Simulation summary

Calculations on the (11-20) surface of K4ZnAs2 (R-3m) (14.2 Å film) with PBEsol yield a conduction band minimum below the vacuum level of 2.48 eV.
With PBEsol, we obtain for rutile TiO2 (P42/mnm) a unit-cell parameter a of 4.591 Å, a c-axis length of 2.939 Å, a calculated density of 4.281 g/cm3, a mean nearest-neighbour (NN) spacing of 1.942 Å and a shortest interatomic distance d_min of 1.942 Å. When it is measured, a = 4.58 Å (rutile) and the density is 4.23 g/cm³ (rutile, from specific gravity).
With PBEsol, we obtain for trirutile CoTa₂O₆(001) (9.0-Å-thick slab) a maximum site-projected spin moment of 2.526 μB.
With PBE, we obtain for Sn₂Si₃CGe₄(010) (Cm, No. 8) (5.8-Å-thick slab) a mean nearest-neighbour (NN) spacing of 2.278 Å, a distance between the top and bottom atomic planes of the slab of 5.307 Å and a shortest interatomic distance d_min of 1.803 Å.
With PBE, we obtain for Ni₂InSb(100) (Pmn2₁, No. 31) (7.7-Å-thick slab) a vacuum work function of 4.45 eV.
Calculations on Sn_Ga in LiPtGa₂ (Fm3̄m, No. 225) (on 1 of 16 sublattice sites) with PBEsol yield an electronic density of states near the Fermi level (within about 0.4 eV) of 0.234 states/eV per atom.
Calculations on a 2D form of 14H-CdI₂ (3-layer) with LDA yield a conduction band minimum below the vacuum level of 4.29 eV.
With PBEsol, we obtain for a neutral As vacancy in wurtzite BAs (P63mc) (36-atom cell, B-rich) a defect formation energy of 5.62 eV.
With PBE, we obtain for Fe_Cr in a sheet of CrMn₂O₆ (on 1 of 4 sublattice sites) a unit-cell parameter a of 5.010 Å, a vertical height h between the lowest and highest atoms of 1.923 Å, an average of the 6 shortest interatomic distances from the doping site of 1.915 Å and a per-atom area change ΔA/A0 of -0.369 %.
Calculations on Va_C⁰ in Hf₄CN₃ (Cmmm, No. 65) (32-atom supercell) with PBEsol yield an electronic density of states near the Fermi level (within about 0.4 eV) of 0.291 states/eV per atom.
Calculations on NaAgTiWO₆ (R3, No. 146) with MS2 (remark: doubtful) yield a me* of 1.02 m₀.
Calculations on ScTe (P6₃/mmc, No. 194) with PBEsol yield an electronic density of states near the Fermi level (within about 0.4 eV) of 0.597 states/eV per atom.
Calculations on alpha-quartz GeO₂(0001) (P3₂21, No. 154) (7.6-Å-thick slab) with PBE0@PBE yield an E_vac − E_VBM of 10.02 eV.
Calculations on TiAs₂(010) (Pnnm, No. 58) (9.8-Å-thick slab) with r2SCAN (remark: doubtful: it includes the strain energy of another functional's geometry) yield a γ_surf of 0.99 J/m^2.
Calculations on the (100) surface of CoCu2 (C2/m) (6.1 Å film) with r2SCAN (remark: doubtful: it includes the strain energy of another functional's geometry) yield a γ_surf of 2.17 J/m^2.
With HSE06@PBE, we obtain for a 2D form of ordered GeS₀.₅Se₀.₅ (Pmc2₁, No. 26) (2-layer) a computed bandgap energy of 1.56 eV. When bulk GeS0.5Se0.5 (alloy, Pnma) is measured, the band gap is 1.38 eV (polarised absorption and photoreflectance).